Benchmark for C8H6BrNS2 (P21)

Volume
- calculated, r2SCAN+rVV10: 12.1 Å³/atom
- lab: 12.39 Å³/atom (100 K, diffraction)